Computed values

We ran r2SCAN+rVV10 on monoclinic Hg2TeF5 (space group Cm) and found that its volume per atom is 18 Å^3/atom.

When Li2ScMgSnSb (space group P3m1) is calculated with hybrid DFT (HSE06), the volume per atom is 21 Å^3/atom.

We ran r2SCANh on monoclinic La2Ti3O9 (space group P21/m) and found that its net magnetic moment μ is 0.0 μ_B/atom.

When LaBiFe2O6 (space group R3) is calculated with r2SCAN+U, with HSE06's ε∞, the static relative permittivity is 49.

When monoclinic Tl2CuCdScTe4 (space group Cm) is calculated with phonons at Γ and the response to a field (r2SCAN), the DC dielectric constant specified in the AMSET settings is 28.0 and the ħω_po is 12 meV.

When the (021) surface of BaAg8 (space group Cmcm) is calculated with DFT (PBEsol), the E_surf is 0.8 J m-2.

When orthorhombic Ta3S2 (space group Aem2) is calculated with DFT (r2SCAN), the net magnetic moment μ is 0.0 μ_B/atom.

When orthorhombic LaTa3O9 (space group Pnma) is calculated with DFT (r2SCAN), the volume per atom is 12 Å^3/atom. As measured, LaTa3O9 (Pnma) has a volume of 12.11 Å³/atom (diffraction).

We ran r2SCAN+rVV10 on orthorhombic LiMg4Pd4GeSb3 (space group Pmm2) and found that its photon-energy span of the optically clear window above the lowest-lying plasmon mode is 0.00 eV, its width of the spectral range with hyperbolic behavior is 0.00 eV, its C* (CIE L*C*h) is 48, its L* is 51, its redness (a*) is 44 and its yellowness (b*) is -18.

We ran r2SCAN+rVV10 on monoclinic LaInBiSb(110) surface (space group P21/m) and found that its E_surf is 0.8 J m-2.

When tetragonal Sr5Cu2O8 (space group P4/mnc) is calculated with r2SCANh, the volume per atom is 17 Å^3/atom.

We ran DFT (r2SCAN) on titanium silicocarbide MAX phase(20-21) surface and found that its E_surf is 2.2 J m-2.

We ran DFT (r2SCAN) on tetragonal CoNi2Pt(212) surface (space group P4/mmm) and found that its work function is 4.7 eV.

We ran r2SCAN+U+rVV10 on Na2Ni3O7 (space group P-1) and found that its volumetric mass density is 4.37 g/cm³ and its energy relative to competing phases is 52 meV per atom.

We ran DFT (r2SCAN) on hexagonal SrCo2Ga3Al6 (space group P6/mmm) and found that its volume per atom is 17 Å^3/atom.

We ran GW (G₀W₀@r2SCAN) on orthorhombic PON (phosphoryl nitride) (space group P212121) and found that its calculated bandgap energy is 8.0 eV.

We ran DFT (r2SCAN) on La2ZnO2 (space group I4/mmm) and found that its K_0 is 57 GPa.

We ran hybrid DFT (HSE06) on tetragonal Sr2AgInAs2H2 (space group P-4m2) and found that its highest Γ-point phonon frequency without LO–TO splitting (HSE06) is 860 cm⁻¹, its HSE06 I_IR of the most intense line is 6261 km/mol per formula unit, its ΣI_IR/V (all modes, HSE06) is 83.25 km/mol per Å³ and its strongest IR line intensity normalized to the sum of all IR intensities, calculated with HSE06 is 46 %.

When tetragonal Zr2Ge (space group I4/mcm) is calculated with phonons alone in PBEsol, at 300 K, the electron mean free path λ (300 K) is 8.9 nm.

We ran r2SCAN+U on monoclinic Cu2TaNbO6 (space group C2/m) and found that its modulus of rigidity (G) is 28 GPa and its modulus of elasticity in tension is 72 GPa.

We ran DFT (r2SCAN) on tetragonal RbNaMgSb (space group P4/nmm) and found that its K_0 is 16 GPa.

We ran hybrid DFT (HSE06) on hexagonal KZnAs (space group P-6m2) and found that its calculated bandgap energy is 1.1 eV.

We ran hybrid DFT (HSE06) on orthorhombic LiMg2GeO3N (space group Pmn21) and found that its calculated smallest direct band-gap energy E_g,dir is 4.32 eV, its volumetric mass density is 3.38 g/cm³ and its energy relative to competing phases is 135 meV per atom.

We ran hybrid DFT (HSE06) on cubic Cs2MoSiN4 (space group F-43m) and found that its ΔE_f is -0.6 eV atom⁻¹.